{"formula": "LiAlO2", "sg": "Pnma", "case": "temperature: 300, grain: 20", "xc": "r²SCAN+rVV10", "c-axis lattice thermal conductivity at room temperature from the Boltzmann transport equation with r2SCAN [W/(m·K)]": 14.28, "experimental value": "LiAlO2 (P41212): thermal conductivity = 13.5 W/(m K) (300 K, experimental value quoted from Ortiz et al.)"}